DFT results

Q: What does PBEsol+D3(BJ) give for Ga2SSeTe [#9]?
A: The volume is 26 Å³/atom.

Q: What does PET-OMat-S (machine-learned potential) give for Al6As3GaP4 [#160] (under biaxial strain of -1% in the (11-20) plane)?
A: The volume is 22 Å³/atom.

Q: What does r²SCAN give for YNaS2 [P2/m]?
A: The volume is 24 Å³/atom.
Experiment gives YNaS2 (R-3m) a volume of 22.49 Å³/atom (302 K, diffraction).

Q: What does HISS give for AuBi3Pt [#11]?
A: The volume is 26 Å³/atom.

Task: estimate the vdW-DF3-opt1 result for Li2CdSnS3Se [Cm].
Answer: volume 23 Å³/atom

Task: estimate the r²SCAN result for NiWB2 [Pm].
Answer: volume 9 Å³/atom

Q: What does SOGGA give for LuRbS2 [#194]?
A: The volume is 25 Å³/atom.
As measured, LuRbS2 (R-3m) has a volume of 26.25 Å³/atom (293 K, diffraction).

Task: estimate the GGA-PBEsol result for GaP [#36].
Answer: volume 20 Å³/atom
Experiment gives GaP (F-43m) a volume of 20.24 Å³/atom (diffraction).

Q: What does optB88-vdW give for Na2InGaH4 [Amm2] (+0.8% uniaxial strain along [001])?
A: The volume is 16 Å³/atom.

Task: estimate the r²SCAN result for NZr [#189].
Answer: volume 13 Å³/atom
When NZr (Fm-3m) is measured, the volume is 11.99 Å³/atom (diffraction).

Task: estimate the HSE06+D3 result for BrIPb [#166].
Answer: volume 41 Å³/atom

Q: What does GGA-PBEsol give for GeS8V3 [#71]?
A: The volume is 18 Å³/atom.

Q: What does PET-OMAD-S (machine-learned potential) give for Al3N2P [#156]?
A: The volume is 13 Å³/atom.

Task: estimate the GGA-PBEsol result for BaAl2S2Se2 [Cccm].
Answer: volume 26 Å³/atom

Q: What does rev-vdW-DF2 give for PdCl4 [I41md]?
A: The volume is 22 Å³/atom.

Q: What does r²SCAN give for Mo3Ta2 [#166]?
A: The volume is 16 Å³/atom.

Q: What does BEEF-vdW give for GeSiTi [#44]?
A: The volume is 15 Å³/atom.

Q: What does HSE give for IrPt4 [I4/m] (-1% uniaxial strain along [110])?
A: The volume is 15 Å³/atom.

Task: estimate the GGA-PBEsol result for CoV [#221].
Answer: volume 12 Å³/atom

Q: What does PET-OMat-S (machine-learned potential) give for Ti2W3CN4 [P3m1]?
A: The volume is 10 Å³/atom.

Task: estimate the r²SCAN result for HfO6SnTi [#149].
Answer: volume 11 Å³/atom

Task: estimate the HSE result for GeO2 [#119].
Answer: volume 18 Å³/atom
Experimentally, GeO2 (P42/mnm) has a volume of 9.23 Å³/atom (diffraction).

Task: estimate the SCAN+rVV10 result for AlO4V [#216] (at a pressure of 4.5 GPa).
Answer: volume 20 Å³/atom

Task: estimate the PET-MAD-S 1.6+D3(BJ) (machine-learned potential) result for ordered ZnS0.25Se0.75 [#121] (uniaxially strained by +2% along [001]).
Answer: volume 22 Å³/atom

Task: estimate the SCAN+rVV10 result for ordered W0.5Mo0.5Si2 [#123].
Answer: volume 13 Å³/atom

Task: estimate the GFN1-xTB (tight binding) result for 2H-AlP (at a pressure of 0.5 GPa).
Answer: volume 21 Å³/atom

Task: estimate the HSE result for Cr2Mn3Al [P4/mmm] (at 20 GPa).
Answer: volume 10 Å³/atom

Q: What does r2SCAN+SOC give for Bi2Sb6Sn3 [#160]?
A: The volume is 31 Å³/atom.

Q: What does HSE give for CuTa4 [#69]?
A: The volume is 17 Å³/atom.

Task: estimate the PET-MAD-S 1.6 (machine-learned potential) result for ordered Cs0.5Rb0.5NaS [#99].
Answer: volume 29 Å³/atom

Q: What does PET-MAD-S 1.6 (machine-learned potential) give for CsHSe [#40]?
A: The volume is 33 Å³/atom.

Task: estimate the DFT-LDA result for HSY [#194] (under biaxial strain of +2% in the (11-20) plane).
Answer: volume 15 Å³/atom